- ordered In0.5Ga0.5Sb (P3m1): MACE-MPA-0 (machine-learned potential) elastic constant C44 17.98 GPa
- Sn2AsI (R-3m), at 1.5 GPa: vdW-DF-cx average volume per atom 29.0 Å3/atom
- Hf2S3O (P21), -2.4% isotropic strain within the (100) plane: PET-MAD-S 1.6 (machine-learned potential) strain energy Es 10.63 meV atom⁻¹, mean biaxial stress (tension positive) -3.841 GPa
- InB3P4 (P-43m): PBEsol average volume per atom 14.6 Å3/atom
- YScInN3 (P3m1): r2SCAN (remark: doubtful) hole effective mass mh* harmonically averaged over directions 0.432 m0
- Sn2ZnMgO6 (R3), +2.4% isotropic strain within the (0001) plane: rigid-ion Morse (force field) strain energy Es 13.51 meV atom⁻¹, mean biaxial stress (tension positive) 7.708 GPa
- GaZn2AgS4 (Pmn21): SevenNet-l3i5 (machine-learned potential) formation energy per atom -0.65 eV per atom
- ordered Ge0.5Si0.5O2 (Cmmm): PBE hole effective mass mh* harmonically averaged over directions 1.344 m0
- Fe2SrP4O14 (P-1), (001) biaxial strain, ε∥ = +3%, ε⊥ = 0: rSCAN (remark: not the ground state) calculated energy gap 1.71 eV
- rutile SnO2 (P42/mnm), +2.4% biaxial strain in the (110) plane: rigid-ion Morse (force field) average volume per atom 12.4 Å3/atom; vs measured: unstrained SnO2 (P42/mnm): volume 11.92 Å³/atom (diffraction)
- Ti2VHfO8 (Cmmm): PBE maximum atom-resolved spin moment 0.868 μB
- VWSi4 (C2/m), +3% uniaxial strain along [010], other dimensions held: SevenNet-0 (machine-learned potential) strain energy Es 9.680 meV atom⁻¹, σ (uniaxial, tension positive) 7.531 GPa
- titanium orthosilicate (TiSiO4) (Cmmm): LDA bulk modulus B 276 GPa
- InMn6Sb (P-6m2), collinear AFM, moments changing sign from one (0001) plane to the next: MS2 (remark: doubtful: it includes the strain energy of another functional's geometry) energy difference ΔE with respect to the ferromagnetically initialised state -17.28 meV per Mn atom
- GST-124 (GeSb2Te4) (I-4m2), pressure: 1.5 GPa: r2SCAN cell parameter a 6.023 Å, lattice constant c 11.89 Å, crystallographic density Dx 6.365 g/cm^3, mean nearest-neighbour (NN) spacing 2.973 Å, minimum first-shell coordination distance d_min of Te 2.921 Å, longest Te–X distance (X = first-shell neighbor) 3.041 Å; vs measured: GeSb2Te4 (stable, layered, R-3m) at ambient pressure: density 6.467 g/cm³ (calculated from lattice parameters)
- CuSbOS (R3m): PBEsol+D3 (remark: doubtful) hole effective mass mh* harmonically averaged over directions 0.568 m0
- tellurium(VI) oxide (TeO3) (R-3c), -1.5% isotropic strain within the (0001) plane: PBEsol minimum optical phonon frequency ω_min at the Γ point (imaginary modes negative) 196.3 cm⁻¹, mean clamped-ion dielectric constant 5.285, long-wavelength refractive index n∞ averaged over polarisation directions 2.299
- In6P5As (Cm), +2% [001] uniaxial strain: HSE06@PBE calculated energy gap 1.07 eV
- Hf2ZrC2N (P3m1): PET-OMat-S (machine-learned potential) bulk modulus B 236 GPa
- Ni3Pt3Fe2 (Pmm2), +0.8% isotropic strain within the (001) plane: PBEsol cell parameter a 3.670 Å, lattice parameter b 5.331 Å, lattice constant c 5.205 Å, crystallographic density Dx 14.24 g/cm^3, mean nearest-neighbour (NN) spacing 2.494 Å, minimum first-shell coordination distance d_min of Pt 2.457 Å
- ordered WSe0.5Te1.5 (P3m1): PBE+D3(BJ)-ATM average volume per atom 23.4 Å3/atom
- paraelectric LiNbO3 (R-3c), at 2.5 GPa: PBEsol electron band mass 0.58 m0
- SnGe2Sb2S6 (R3m): optB88-vdW electronic DOS in a window of about ±0.4 eV centered on the Fermi energy 0.202 states/eV per atom
- GaB3P4 (P-43m): LDA hole effective mass mh* harmonically averaged over directions 0.245 m0